According to r2SCAN, of the electrons alone, at long wavelengths, KAsF6 (R-3, no. 148) has a refractive index anisotropy (Δn) of 0.012 and a refractive index n of 1.418.

According to DFT-r2SCAN, HgPtPd4Se (P4/mmm, no. 123) has a formation energy per atom of -0.20 eV/atom.

According to DFT-r2SCAN, RhMg2Si (F-43m, no. 216) has an atomic volume of 14.9 Å³/atom.

At the r2SCAN+rVV10 level, GaRh2Fe3 (P-3m1, no. 164) shows a theoretical density of 9.58 g/cc, an E_hull (compound itself excluded from the hull) of 25 meV atom⁻¹, a cohesive energy (E_coh) of 5.25 eV/atom and a DOS(E_F) of 0.31 per eV per atom.

According to DFT-r2SCAN, Tc3Re (Pm-3m, no. 221) has a formation energy per atom of 0.06 eV/atom.

According to r2SCAN+rVV10, Os2La2I (P6_3/mmc, no. 194) has a theoretical density of 9.11 g/cc, an E_hull (compound itself excluded from the hull) of -40 meV atom⁻¹, a cohesive energy (E_coh) of 6.08 eV/atom and a DOS(E_F) of 1.10 per eV per atom.

According to DFT-HSE06, CdSb2S4 (R-3m, no. 166) has a calculated electronic band gap of 1.10 eV.

At the the Bethe-Salpeter equation (on r2SCAN's bands) level, TlRbI2 (P4/mmm, no. 123) shows a S_1 exciton binding energy (BSE) of 0.271 eV, an energy of the first bright exciton relative to the lowest singlet exciton of 0.000 meV and an offset above S_1 of the lowest singlet exciton that is not optically dark of 0.000 meV.

At the r2SCAN+D4 level, BI3 (P6_3/mmc, no. 194) shows an atomic volume of 53.5 Å³/atom. As measured, BI3 (P63/m) has a volume of 38.48 Å³/atom (diffraction).

According to DD-r2SCANH with spin-orbit coupling, GaSbO4 (Cmmm, no. 65) has a calculated electronic band gap of 4.35 eV.

According to a calculation of masses (PBEsol's bands fitted to HSE06's, with spin-orbit coupling), AlMgTe2I (P3m1, no. 156) has an electron complexity factor (HSE06) of 9.2, a HSE06 electron DOS mass of 1.66 m₀, an effective mass m* of electrons along the axis of smallest mass from the HSE06 hybrid functional of 0.27 m₀, a m_e* (HSE06, heaviest direction) of 1.50 m₀, a min[E_CB2(k) − E_CB1(k)] for k near the CBM (HSE06) of 0.52 eV and an assured HSE06 conduction-band complexity factor of 1.6.

At the r2SCAN, for one domain at 0 K level, HfTiO4 (Cmm2) shows an absolute c-axis piezoelectric strain coefficient d_33 of 11.1 pC/N.

At the the Bethe-Salpeter equation (on r2SCAN's bands) level, Na2(NH2)Br (Cmm2) shows a S_1 exciton binding energy (BSE) of 0.743 eV, an energy of the first bright exciton relative to the lowest singlet exciton of 0.000 meV, a total oscillator strength per unit volume of the lowest-energy bright exciton of 1.23 per nm³, an oscillator strength of the first bright exciton along its strongest polarization direction of 3.7 per nm³ and an E(S_1) − E(T_1) of 233.1 meV.

At the r2SCAN+rVV10 level, InNbF6 (P42/mcm) shows an atomic volume of 17.4 Å³/atom.

At the r2SCAN+rVV10 with independent particles and HSE06's gap, at 589 nm level, SnO (Cmcm, no. 63) (gap: HSE06, wavelength: 589, thickness: 500) shows a refractive index at 589 nm (for photon energies below the direct gap) of 2.36 and an optical birefringence at λ = 589 nm (provided ħω is below the direct bandgap) of 0.217.

At the DFT-r2SCAN level, PbGeBrF3 (P3m1, no. 156) shows a formation energy per atom of -1.99 eV/atom.

According to DFT (LDA), RbBO2 (Fd-3m) has a calculated electronic band gap of 6.51 eV.

According to DFT-r2SCAN, NbTlSBr4 (C2, no. 5) has a theoretical density of 4.88 g/cc, an E_hull (compound itself excluded from the hull) of 23 meV atom⁻¹ and a cohesive energy (E_coh) of 3.42 eV/atom.

According to DFT-HSE06, cubic CaF2 has an atomic volume of 13.6 Å³/atom. Experimentally, it has a volume of 13.59 Å³/atom (diffraction).

At the DFT-PBEsol level, BeWB (I4_1md, no. 109) shows a shear elastic modulus of 199 GPa and a Young's modulus of 485 GPa.

According to DFT-PBEsol, InSiHSe4 (P2, no. 3) has a calculated electronic band gap of 1.26 eV.

At the DFT-r2SCAN level, RbBrClF (P4mm, no. 99) shows a formation energy per atom of -1.54 eV/atom.

At the r2SCAN+rVV10, from the optical spectrum level, 321 MAX phase Nb3CAs2 (wavelength: 633, thickness: 10) shows an intraband plasma frequency of 3.49 eV.

At the phonons alone in r2SCAN, at 300 K level, CoThGe3 (I4mm, no. 107) shows a r2SCAN electron mean free path at 300 K of 9.2 nm.

According to HSE06+D3, In2Se3 (C2, no. 5) has a calculated minimum direct energy gap of 1.65 eV, a theoretical density of 6.26 g/cc and an E_hull (compound itself excluded from the hull) of -31 meV atom⁻¹. When In2Se3 (phase not stated) is measured, the smallest direct gap is 1.42 eV (direct) and the density is 5.67 g/cm³ (300 K).

At the DFT-PBEsol level, Cu3Nd4Sb4As4 (P-42m, no. 111) shows a PBEsol orientation-averaged coefficient of linear thermal expansion α at 300 K in the full quasiharmonic approximation of 13.8 ppm/°C and a fraction of the positive contribution to thermal expansion canceled by modes with negative Grüneisen parameters at 300 K (PBEsol) of 0.0 %.

According to r2SCAN+rVV10, from the optical spectrum, ZnBN (P-3m1) has an intraband plasma frequency of 4.56 eV.

At the r2SCAN+rVV10, for the best-conducting or the mean polarisation level, BaSrBi6 (Fm-3m) shows a lowest plasmon energy for the electric field along the most conductive direction or averaged over directions of 10.72 eV.

At the DFT-r2SCAN level, LiNiSb2 (P-3m1) shows a calculated electronic band gap of 0.00 eV.

At the DFT-r2SCAN level, CaP5 (P2_1/m, no. 11) shows a theoretical density of 2.61 g/cc, an E_hull (compound itself excluded from the hull) of 61 meV atom⁻¹, a cohesive energy (E_coh) of 3.62 eV/atom and a DOS(E_F) of 0.28 per eV per atom.

According to DFT-r2SCAN, BiNaRb2F6 (Fm-3m, no. 225) has a CBM effective mass of 1.77 m₀.

At the PBEsol with the coupling to phonons level, LaAuGa (I41md) shows a Sommerfeld coefficient of 20.20 mJ/(mol K²).